According to r²SCAN, triclinic Li2SbS3 (space group P-1) has a V/N of 21.9 Å³/atom.
At the r²SCAN level, orthorhombic DyNiZn (space group Pnma) shows a V/N of 17.3 Å³/atom.
According to r2SCAN+rVV10, Cu2GaS3 (space group Cc) has a V/N of 18.0 Å³/atom.
At the HSE level, orthorhombic SrCaLa3AlO8 (space group Amm2) shows a V/N of 14.2 Å³/atom.
According to r²SCAN, hexagonal YRh3B2 (space group P6/mmm) has a V/N of 13.1 Å³/atom.
At the r²SCAN level, hexagonal Y3CuGeSe7 (space group P63) shows a V/N of 23.5 Å³/atom.
According to r²SCAN, ZrTi2O (space group Cmmm) has a V/N of 14.8 Å³/atom.
According to r²SCAN, Mo2N (space group I41/amd) has a V/N of 12.0 Å³/atom. Measurements on it find a volume of 11.76 Å³/atom (diffraction).
According to r²SCAN, grossite calcium dialuminate has a V/N of 12.4 Å³/atom. When it is measured, the volume is 12.42 Å³/atom (295 K, diffraction).
According to r2SCAN+rVV10, monoclinic ScSbS3 (space group P21/m) has a V/N of 23.2 Å³/atom.
According to r²SCAN, PdSe (space group P42/mbc) has a V/N of 20.1 Å³/atom. As measured, it has a volume of 19.50 Å³/atom (153 K, diffraction).
At the r²SCAN level, tetragonal Rb5Au2Bi (space group I4/mcm) shows a V/N of 43.4 Å³/atom.
According to r²SCAN, TiO (space group Fm-3m) has a V/N of 9.9 Å³/atom. As measured, it has a volume of 9.89 Å³/atom (diffraction).
At the r2SCAN+rVV10 level, monoclinic CsTa(PO4)2 (space group C2/m) shows a V/N of 16.3 Å³/atom.
According to r²SCAN, tetragonal CaTiN2 (space group I41/amd) has a V/N of 11.7 Å³/atom. When CaTiN2 (Pmmn) is measured, the volume is 13.41 Å³/atom (293 K, diffraction).
According to HSE, rhombohedral Mn3GeO6 (space group R3) has a V/N of 10.3 Å³/atom.
At the r²SCAN level, monoclinic ScIrO4 (space group P2/c) shows a V/N of 11.3 Å³/atom.
According to r²SCAN, hexagonal LiCu2Sn (space group P63/mmc) has a V/N of 15.0 Å³/atom.
According to GGA-PBEsol, α′-FeCo has a V/N of 11.0 Å³/atom. In experiments on it, the volume is 11.66 Å³/atom (diffraction).
According to r²SCAN, Ti6Fe7Al17 (space group Fm-3m) has a V/N of 14.1 Å³/atom.
At the r²SCAN level, orthorhombic CsY2CuS4 (space group Cmcm) shows a V/N of 24.3 Å³/atom.
According to r2SCAN+rVV10, KGaTe2 (space group I-42d) has a V/N of 35.1 Å³/atom.
At the r²SCAN level, rhombohedral Ba4Cd3Sn (space group R-3m) shows a V/N of 38.3 Å³/atom.
According to r²SCAN, trigonal Fe2Co3Ga (space group P-3m1) has a V/N of 11.4 Å³/atom.